Within DFT-PBE, the (100) surface of Mo2Ga5 [P4/mbm] (4.6 Å film) is found to have an average DOS within approximately ±0.2 eV of the Fermi level of 0.465 states/eV per atom.
Within r2SCAN+D3(BJ), In2Te5 [Cmc21] is found to have a unit-cell parameter a of 4.325 Å, a unit-cell parameter b of 16.65 Å, a unit cell dimension c of 13.66 Å, a calculated density of 5.857 g/cc, an average nearest-neighbor distance ⟨d_NN⟩ of 2.814 Å and an average interlayer spacing of 6.831 Å.
Within DFT (LDA), a (11-20) slab of hexagonal ordered Mg0.5Zn0.5O [P-6m2] (t_film = 7.0 Å) is found to have an E_vac − E_CBM of 3.88 eV.
rhombohedral zinc hafnium oxide ZnHfO3 [R3c] was studied in WC, where its cell volume per atom equals 11.5 A^3/atom.
Within rev-vdW-DF2, a 2D sheet of rhombohedral ordered Zn0.75Cd0.25Cl2 [R-3m] (1 monolayer) is found to have a formation enthalpy of -1.17 eV/atom.
Within DFT-PBEsol, a Zr_Bi center (site 2 of 2) in a sheet of Bi2InS2SbTe4 (1 of 4 replaced) is found to have a work function φ of 4.66 eV.
A (0001) slab of rhombohedral rhodium oxide Rh2O3 [R-3c] (t_film = 4.6 Å) was studied in DFT (r2SCAN), where its E_vac − E_CBM equals 4.72 eV.
Within DFT-PBEsol, rhombohedral indium aluminum selenide InAlSe3 [R3c] is found to have a unit-cell parameter a of 6.648 Å, a unit cell dimension c of 17.77 Å, a calculated density of 5.547 g/cc, an average nearest-neighbor distance ⟨d_NN⟩ of 2.561 Å and a mean nearest-neighbour (NN) distance of indium for a coordination number of 6 of 2.739 Å.
monoclinic ordered Sc0.4In0.4Al0.2N [C2/m] was studied in hybrid DFT (HSE06), where its calculated max. energy gap near E_F equals 2.686 eV and its calculated electronic gap between occupied and empty levels equals 2.686 eV.
A (001) slab of C49 Si2Ti [Cmcm] (t_film = 3.6 Å) was studied in DFT (r2SCAN) (remark: doubtful: it includes the strain energy of another functional's geometry), where its surface energy per unit area equals 1.77 J/m2.
orthorhombic manganese iridium silicide MnIrSi [Pnma] was studied in DFT-PBE, where its cell volume per atom equals 14.0 A^3/atom.
A (010) slab of monoclinic ordered Zr0.5Hf0.5Si [P2_1/m] (t_film = 7.5 Å) was studied in PET-OMAD-S (machine-learned potential), where its surface energy per unit area equals 2.00 J/m2.
Within DFT (LDA), a (10-10) slab of Fe-Ni compound Fe2Ni (thickness ≈ 10 Å, indexed as {211} in the underlying cubic cell) is found to have an average DOS within approximately ±0.2 eV of the Fermi level of 1.239 states/eV per atom, a spin polarization P close to the Fermi level of -28.81 % and a largest on-site spin moment of 2.588 Bohr magnetons.
Within rev-vdW-DF2, orthorhombic ordered Hf0.5Zr0.25Ti0.25NBr [Fmm2] (remark: doubtful: it includes the strain energy of another functional's geometry) is found to have a formation enthalpy of -1.88 eV/atom.
The (11-20) surface of CoCuGa3 [P3m1] (8.2 Å film) was studied in DFT-PBEsol (remark: doubtful: it includes the strain energy of another functional's geometry), where its surface energy per unit area equals 1.37 J/m2.
A C_N center in hexagonal InN (dopant: C, 25%) was studied in DFT (r2SCAN) (remark: doubtful: the moment doesn't fit the electron count, so bands are partly filled on this k-mesh), where its net spin magnetic moment per cell equals 0.578 Bohr magnetons and its largest on-site spin moment equals 0.277 Bohr magnetons.
Within DFT-PBEsol, rhombohedral ordered Sc0.8Al0.2N [R-3m] is found to have a calculated electronic gap between occupied and empty levels of 0.083 eV.
Within DFT (LDA), Sn substituting for As (next to 1 Ga and 3 In) in CuPt-ordered InGaAs2 [R3m] (1 in 14) is found to have a calculated electronic gap between occupied and empty levels of 0.000 eV.
Na2Ag2SeTe [P4mm] was studied in HSE06@PBE, where its calculated band gap equals 0.93 eV.
Within DFT (r2SCAN), a neutral W vacancy in WMo [Imma] (36-atom cell) is found to have a mean outward NN displacement Δr around the defect of -0.011 Å and a maximum host-atom displacement of 0.030 Å.
Ge3Si3N8 [Imm2] was studied in DFT-PBE, where its unit-cell parameter a equals 5.692 Å, its unit-cell parameter b equals 5.716 Å, its unit cell dimension c equals 8.068 Å, its calculated density equals 5.241 g/cc, its average nearest-neighbor distance ⟨d_NN⟩ equals 1.875 Å and its mean nearest-neighbour (NN) distance of germanium for a coordination number of 4 equals 1.948 Å.
Within DFT-PBE, a (11-20) film of InGaNAs (about 7 Å thick (on the ordered crystal's own axes), with P for the outermost As) is found to have an average nearest-neighbor distance ⟨d_NN⟩ of 2.168 Å, a vertical height h between the lowest and highest atoms of 6.683 Å and a shortest interatomic distance between a substituted site and the remainder of the film of 2.520 Å.
Within PET-OMat-S (machine-learned potential), trigonal indium aluminum arsenide InAl2As3 [P3m1] is found to have a cell volume per atom of 25.4 A^3/atom.
Within WC, a P_Ge center (7-fold site) in trigonal BGe2Ta [P3m1] (1 of 18 replaced) (remark: doubtful: it includes the strain energy of another functional's geometry) is found to have a ΔE_sub of -0.16 eV.
Within DFT (r2SCAN), rhombohedral LiO3Sb [R-3] is found to have a cell volume per atom of 11.3 A^3/atom. As measured, LiO3Sb (Pnna) has a volume of 10.78 Å³/atom (diffraction).
Within PET-OMat-S (machine-learned potential), a (100) slab of orthorhombic palladium nickel germanide PdNiGe2 [Pmn2_1] (t_film = 3.5 Å) is found to have a surface energy per unit area of 0.92 J/m2.
A (11-20) slab of rhombohedral Pb4S2Se3Sn [R-3m] (t_film = 6.5 Å) was studied in DFT-PBE, where its E_vac − E_CBM equals 3.93 eV.
Within DFT-PBE, triclinic ordered Sn0.5Ge0.5Sb2Te4 [P1] is found to have a unit-cell parameter a of 6.147 Å, a unit-cell parameter b of 7.553 Å and a unit cell dimension c of 11.99 Å.
Within hybrid DFT (HSE06), a P_Si center (site 5 of 5) in trigonal C6Si5Sn [P3m1] (1 of 15 replaced) (remark: doubtful) is found to have a net spin magnetic moment per cell of 0.500 Bohr magnetons and a largest on-site spin moment of 0.035 Bohr magnetons.
A Sb_Mo center in trigonal MoSSe [P-3m1] ((0001) biaxial strain ε_∥ = -3% (ordered-cell indexing), 1 of 8 sublattice sites) was studied in optB88-vdW (remark: doubtful: it includes the strain energy of another functional's geometry), where its ΔE_sub equals 6.41 eV.
Within DFT-PBE, the (11-20) surface of Li3InGa [R3m] (4.6 Å film) is found to have a surface energy per unit area of 0.60 J/m2.
A (010) slab of monoclinic gold gallium oxide AuGaO3 [Cc] (t_film = 6.3 Å) was studied in PBE+D3(BJ), where its E_vac − E_CBM equals 5.03 eV.